Simulation summary

| Formula | Space group | System | Functional | Remark | Result | experiment |
|---|---|---|---|---|---|---|
| PbAt2 | - | sheet, two layers, parallel, At over a deeper At | HISS+SOC | - | calculated band gap 1.16 eV | - |
| LiNbFePb | F-43m | - | r2SCAN | - | volume 15.0 Å³ per atom | - |
| SiGeO4 | No. 17 | SL with (m, n) = (4, 4) | r2SCAN | - | hole mass (harmonic mean over directions) 5.130 m_e | - |
| ZrHfO4 | I41/a | - | HLE17 | doubtful: a label or description may not fit the structure that was computed | onset of strong absorption (10 per μm) 4.860 eV; reflectance at 589 nm 14.81 %; refractive index at 589 nm 2.251; extinction coefficient at 589 nm 0.000; refractive index at 193 nm 2.839; extinction coefficient at 193 nm 1.090 | - |
| NaLaNiCuAs2 | No. 156 | SL with (m, n) = (1, 1) | r2SCAN | - | bulk modulus 56 GPa | - |
| Rb2AgAuC4 | No. 115 | SL with (m, n) = (2, 2) | PBEsol | - | electron effective mass 0.35 electron masses | - |
| delafossite CuGaO2 | No. 166 | - | PBEsol | - | electron effective mass 0.47 electron masses | - |
| GeSb2Se4 | - | 2D form | HSE06 | - | calculated band gap 0.40 eV | - |
| PdPt2NiSiGe | No. 156 | SL with (m, n) = (1, 1) | MS2 | - | density of states within about 0.4 eV of the Fermi level 0.321 states/eV per atom | - |
| Sc4AuCuAgCd | No. 166 | SL with (m, n) = (2, 2) | SevenNet-0 (machine-learned potential) | - | formation energy -0.44 eV per atom | - |
| FeSi2 | No. 123 | - | SCAN | - | reflectance at 589 nm 45.77 %; refractive index at 589 nm 4.162; extinction coefficient at 589 nm 2.013; refractive index at 193 nm 2.437; extinction coefficient at 193 nm 3.185 | FeSi2 (phase not stated): refractive index 5.5 (at 1000 nm, 298 K, approximate) |
| Na2SrS2 | No. 164 | - | SOGGA | - | volume 24.0 Å³ per atom | - |
| In4AlBP2Bi4 | C222 | 2 + 2 superlattice | r2SCAN | - | formation energy 0.07 eV per atom | - |
| Lu2SbBi | R-3m | - | AM05 | - | density of states within about 0.4 eV of the Fermi level 0.174 states/eV per atom | - |
| TaNbV2Cr2 | No. 115 | SL with (m, n) = (2, 2) | SevenNet-l3i5 (machine-learned potential) | - | shear modulus (Hill average) 47.44 GPa; Young's modulus (Hill average) 132.6 GPa; Poisson's ratio (Hill average) 0.397; longitudinal speed of sound in a polycrystal 5.521 km/s; transverse speed of sound in a polycrystal 2.282 km/s; elastic Debye temperature 314.8 K | - |
| Sr2CoGe | No. 160 | - | r2SCAN | - | formation energy -0.20 eV per atom | - |
| WMoAs2Br2 | No. 156 | - | RPA@r²SCAN | - | formation energy -0.18 eV per atom | - |
| HfNbPt2Ge2 | No. 31 | - | r2SCAN | - | lattice constant a 3.947 Å; lattice constant b 6.541 Å; lattice constant c 7.595 Å; density 13.66 g/cm³; mean distance to the nearest neighbour 2.564 Å; mean distance from Ge to its 9 nearest neighbours 2.672 Å | - |
| CoPt2NiAl4 | No. 47 | - | PBEsol+SOC | - | magnetic moment 0.09 μB per atom | - |
| GdAlGa | P6/mmm | 1 + 1 superlattice | WC | - | magnetic moment 2.37 μB per atom | - |
| Zr4Co4NiPd | No. 47 | SL with (m, n) = (1, 1) | r²SCAN+rVV10 | doubtful: it includes the strain energy of another functional's geometry | formation energy -0.26 eV per atom | - |
| Mo2CoNi | No. 25 | - | PBEsol | - | formation energy -0.03 eV per atom | - |
| Pd5Ru | No. 65 | - | r2SCAN | - | volume 14.7 Å³ per atom | - |
| Hf3Al | Pmmn | - | MACE-MPA-0 (machine-learned potential) | - | volume 20.3 Å³ per atom | - |
| CrCu3 | No. 221 | - | LDA | not the ground state; doubtful: it includes the strain energy of another functional's geometry | formation energy 0.37 eV per atom | - |
| BiSeI | P63mc | - | HSE06+D3(BJ) | - | formation energy -0.61 eV per atom | BiSeI (Pnma): formation enthalpy -102.4 kJ/mol, or -0.3538 eV/atom (powder, 298 K, EMF with an ionic-liquid electrolyte) |
| SrPdAu4 | P-6m2 | - | PET-MAD-S 1.6 (machine-learned potential) | - | shear modulus (Hill average) 32.25 GPa; Young's modulus (Hill average) 87.43 GPa; elastic constant C11 130.3 GPa; elastic constant C12 75.51 GPa; elastic constant C13 83.08 GPa; elastic constant C33 175.3 GPa | - |
| AlB2-type HfB2 | No. 191 | - | PET-OMat-S (machine-learned potential) | - | formation energy -1.00 eV per atom | formation enthalpy -319.6 kJ/mol (298 K, vapour pressure) |
| Na2SrCaSb2 | P-4m2 | 2 + 2 superlattice | HSE06 | - | formation energy -0.88 eV per atom | - |
| LiSmTeSe | No. 160 | SL with (m, n) = (1, 1) | PBEsol+SOC | - | density of states within about 0.4 eV of the Fermi level 1.852 states/eV per atom; largest spin moment on one atom 5.215 μB; largest orbital moment on one atom, in size 2.026 μB | - |
| Sc4Au2ZnAl | R-3m | - | TASK | - | density of states within about 0.4 eV of the Fermi level 0.578 states/eV per atom | - |
| Nb2Co | I4/mcm | - | r²SCAN+rVV10 | - | calculated band gap 0.00 eV | - |